Computed values

Crystal  Symmetry  Method  Result  measured
AuTeI  No. 14  PBE+D3  cell length a 7.025 Å; cell parameter along the b axis 7.536 Å; length of lattice vector c 7.433 Å; beta 105.46 degrees  a = 7.313, b = 7.624, c = 7.255 Å (crystal structure determination, on the paper's own axes)
Re2C  P63/mmc  vdW-DF2  cell length a 2.923 Å; length of lattice vector c 10.080 Å  a = 2.842, c = 9.858 Å (powder XRD)